{"formula": "Ti3Pd2Pt", "sg": "P4/mmm, no. 123", "xc": "r²SCAN", "Neel temperature [K]": 108, "asymptotic Curie temperature [K]": 231, "spin-wave velocity vsw (maximum) [km s⁻¹]": 5.9}
{"formula": "TiPt3Zn2", "sg": "P4/mmm, no. 123", "xc": "r²SCAN", "Neel temperature [K]": 109}
{"formula": "Cs3Mn2InBr9", "sg": "P-3m1, no. 164", "xc": "r²SCAN", "Neel temperature [K]": 131, "TMF [K]": 187, "asymptotic Curie temperature [K]": 42, "spin-wave velocity vsw (maximum) [km s⁻¹]": 9.1}
{"formula": "Cu3TiO4", "sg": "Pnnm", "xc": "r²SCAN+U", "Neel temperature [K]": 2.4, "TMF [K]": 16, "asymptotic Curie temperature [K]": 0.063}
{"formula": "Mn3Nb6O11", "sg": "P-3m1, no. 164", "xc": "r²SCAN", "Neel temperature [K]": 83, "TMF [K]": 155, "asymptotic Curie temperature [K]": -195, "bandwidth of the spin-wave dispersion [meV]": 25, "spin-wave velocity vsw (maximum) [km s⁻¹]": 2.8, "minimum magnon velocity v_min [km s⁻¹]": 1.5}
{"formula": "Cu2MnPaO6", "sg": "P1, no. 1", "xc": "r²SCAN", "Neel temperature [K]": 98, "TMF [K]": 171, "asymptotic Curie temperature [K]": -38, "bandwidth of the spin-wave dispersion [meV]": 122, "spin-wave velocity vsw (maximum) [km s⁻¹]": 5.1, "minimum magnon velocity v_min [km s⁻¹]": 1.8}
{"formula": "C12H9ClMnN8", "sg": "P-1", "xc": "r²SCAN", "Neel temperature [K]": 11, "TMF [K]": 171, "asymptotic Curie temperature [K]": -101, "bandwidth of the spin-wave dispersion [meV]": 16, "spin-wave velocity vsw (maximum) [km s⁻¹]": 7.1}
{"formula": "Hf4Co2In4Sn", "sg": "P2/m", "xc": "r²SCAN", "Neel temperature [K]": 129, "asymptotic Curie temperature [K]": 71}
{"formula": "Mg2NiO3", "sg": "Immm, no. 71", "xc": "r²SCAN", "Neel temperature [K]": 59, "TMF [K]": 252, "bandwidth of the spin-wave dispersion [meV]": 78, "spin-wave velocity vsw (maximum) [km s⁻¹]": 40}
{"formula": "V2RhAu", "sg": "P4/mmm, no. 123", "xc": "r²SCAN", "remark": "The state that began with all its spins parallel has lost its moments, and lies 62 meV per spin above this order in r2SCAN, which is far less than parallel spins do in the model. So its spins don't follow the model, and none of these values can be relied on", "Neel temperature [K]": 322, "spin-wave velocity vsw (maximum) [km s⁻¹]": 85, "minimum magnon velocity v_min [km s⁻¹]": 57}
{"formula": "TaV2MoO6", "sg": "R3, no. 146", "xc": "r²SCAN", "Neel temperature [K]": 472, "bandwidth of the spin-wave dispersion [meV]": 289, "spin-wave velocity vsw (maximum) [km s⁻¹]": 17, "minimum magnon velocity v_min [km s⁻¹]": 6.2}
{"formula": "Ti2MnPtC", "sg": "P4/mmm, no. 123", "xc": "r²SCAN", "Neel temperature [K]": 470, "asymptotic Curie temperature [K]": 299}
{"formula": "Ca2VPt3Si4", "sg": "P-4m2", "xc": "r²SCAN", "remark": "With all its spins parallel, the crystal lies 25 meV per spin above this order in r2SCAN, which is far less than in the model. So its spins don't follow the model, and none of these values can be relied on", "Neel temperature [K]": 170, "TMF [K]": 339, "asymptotic Curie temperature [K]": -162, "bandwidth of the spin-wave dispersion [meV]": 129}
{"formula": "CuMnIO6", "sg": "P4_2nm, no. 102", "xc": "r²SCAN", "Neel temperature [K]": 249, "TMF [K]": 366, "asymptotic Curie temperature [K]": -251, "bandwidth of the spin-wave dispersion [meV]": 224, "spin-wave velocity vsw (maximum) [km s⁻¹]": 18, "minimum magnon velocity v_min [km s⁻¹]": 14}
{"formula": "iron oxyfluoride", "sg": "P2_1/c, no. 14", "expt.": "FeOF (P42/mnm): Néel temperature 315 K", "xc": "r²SCAN", "Neel temperature [K]": 563, "minimum magnon velocity v_min [km s⁻¹]": 9.7}
{"formula": "Pd2VSe4", "sg": "C2/m, no. 12", "xc": "r²SCAN", "Neel temperature [K]": 106, "TMF [K]": 144, "asymptotic Curie temperature [K]": -113, "bandwidth of the spin-wave dispersion [meV]": 58}
{"formula": "V2S3", "sg": "P21/m", "xc": "r²SCAN", "Neel temperature [K]": 189, "minimum magnon velocity v_min [km s⁻¹]": 4.4}
{"formula": "YMgCo", "sg": "Cmcm, no. 63", "xc": "r²SCAN", "Neel temperature [K]": 596}
{"formula": "EuTa2O6", "sg": "P4/mmm", "xc": "r²SCAN+U", "Neel temperature [K]": 2.2, "TMF [K]": 3.4, "asymptotic Curie temperature [K]": 1.8}
{"formula": "NiPtCu2", "sg": "C2/m, no. 12", "xc": "r²SCAN", "Neel temperature [K]": 47, "TMF [K]": 64, "asymptotic Curie temperature [K]": -1.1, "bandwidth of the spin-wave dispersion [meV]": 142}
{"formula": "Rh2O3(II)-type iron sesquioxide", "expt.": "Fe2O3 (hematite, R-3c): Néel temperature 948 K (natural), Curie-Weiss temperature -2000 K", "xc": "r²SCAN", "Neel temperature [K]": 701, "TMF [K]": 908, "asymptotic Curie temperature [K]": -1260, "bandwidth of the spin-wave dispersion [meV]": 119, "spin-wave velocity vsw (maximum) [km s⁻¹]": 40, "minimum magnon velocity v_min [km s⁻¹]": 30}
{"formula": "CoInZrS3", "sg": "Cmcm, no. 63", "xc": "r²SCAN", "Neel temperature [K]": 50, "minimum magnon velocity v_min [km s⁻¹]": 1.1}
{"formula": "NbMnP", "sg": "Pnma, no. 62", "expt.": "Néel temperature 233 K", "xc": "r²SCAN", "Neel temperature [K]": 550, "TMF [K]": 805, "asymptotic Curie temperature [K]": 155}
{"formula": "VWSb", "sg": "I4/mmm, no. 139", "xc": "r²SCAN", "Neel temperature [K]": 172, "TMF [K]": 191, "asymptotic Curie temperature [K]": 125, "bandwidth of the spin-wave dispersion [meV]": 245, "spin-wave velocity vsw (maximum) [km s⁻¹]": 58, "minimum magnon velocity v_min [km s⁻¹]": 45}